Q: What does SevenNet-l3i5 (machine-learned potential) give for Ta3Nb4 [I4/mmm]?
A: The K0 is 186 GPa.

Q: What does HSE06 give for La3NiAl5 [P-62m]?
A: The K0 is 68 GPa.

Q: What does vdW-DF3-opt1 give for CuAu-ordered CuInS2 [P-4m2]?
A: The K0 is 75 GPa.
When CuInS2 (chalcopyrite, I-42d) is measured, the bulk modulus is 71.1 GPa.

Q: What does PBEsol give for Sc6PtS2 [P-62m]?
A: The K0 is 92 GPa.

Task: estimate the PET-OMat-S+D3(BJ) (machine-learned potential) result for InGaSe3 [Cmc21].
Answer: K0 34 GPa

Q: What does PET-OMat-S (machine-learned potential) give for Co3PdNi [R3m]?
A: The K0 is 186 GPa.

Task: estimate the PET-OMAD-S (machine-learned potential) result for Zr4TiIn3 [I4/mmm].
Answer: K0 96 GPa

Task: estimate the HSE06 result for CaCdV2O7 [C2].
Answer: K0 85 GPa

Task: estimate the PBEsol result for HfIrGa5 [P4/mmm].
Answer: K0 128 GPa

Task: estimate the r2SCAN result for Sr2UNiO6 [Fm-3m].
Answer: K0 135 GPa

Q: What does PBEsol give for Sc3In3TiSe8 [R-3m]?
A: The K0 is 41 GPa.

Task: estimate the SevenNet-l3i5 (machine-learned potential) result for LaRhSiN [P4/nmm].
Answer: K0 146 GPa

Q: What does PBEsol give for Ni4Cu3 [I4/mmm]?
A: The K0 is 201 GPa.

Task: estimate the SevenNet-0 (machine-learned potential) result for La2Pd6B [R-3m] (remark: doubtful: it relaxed to a cell whose proportions differ from the given one's by over 8%).
Answer: K0 134 GPa

Task: estimate the PET-OMAD-S (machine-learned potential) result for LaAuSi [P63/mmc].
Answer: K0 87 GPa

Q: What does SevenNet-0 (machine-learned potential) give for ordered In1.5Al0.5O3 [P-6m2]?
A: The K0 is 160 GPa.

Task: estimate the vdW-DF2 result for As7P [P1].
Answer: K0 23 GPa

Q: What does PBEsol give for ZrSnSiGeO8 [I-4m2]?
A: The K0 is 196 GPa.

Q: What does PBEsol give for Ti4InSiC2 [P-6m2]?
A: The K0 is 156 GPa.

Q: What does HSE06 give for WMn2 [P63/mmc]?
A: The K0 is 337 GPa.

Q: What does MACE-MPA-0 (machine-learned potential) give for ordered Y2Si0.5Ge0.5S [I-4m2]?
A: The K0 is 75 GPa.

Q: What does PET-MAD-S 1.6+D3(BJ) (machine-learned potential) give for FrYS2 [R-3m]?
A: The K0 is 42 GPa.

Task: estimate the PET-MAD-S 1.6 (machine-learned potential) result for Li2HgHF6 [C2/m].
Answer: K0 51 GPa

Task: estimate the PET-OMat-S (machine-learned potential) result for Co2AgCu2Al5 [Cm].
Answer: K0 121 GPa

Task: estimate the PBEsol result for ordered Cu2Si0.5Ge0.5Te3 [Cm].
Answer: K0 60 GPa

Q: What does PBEsol give for LiPtPd2 [Cmmm]?
A: The K0 is 167 GPa.

Q: What does r2SCAN give for CsRbLi2Br4 [Imm2]?
A: The K0 is 16 GPa.

Task: estimate the PBEsol result for CuAg3Zn2Sn2S8 [P1].
Answer: K0 65 GPa

Task: estimate the PBEsol0+SOC result for RbTlIn2I4 [P2/m].
Answer: K0 16 GPa

Q: What does PET-OMat-S (machine-learned potential) give for Mn10FeNiCo8 [I4/mmm]?
A: The K0 is 162 GPa.

Task: estimate the PBEsol result for V2NiSi2 [C2/m].
Answer: K0 200 GPa

Q: What does MACE-MPA-0 (machine-learned potential) give for P-Ti3AlC?
A: The K0 is 158 GPa.
Experiment gives it a bulk modulus of 140.4 GPa (powder).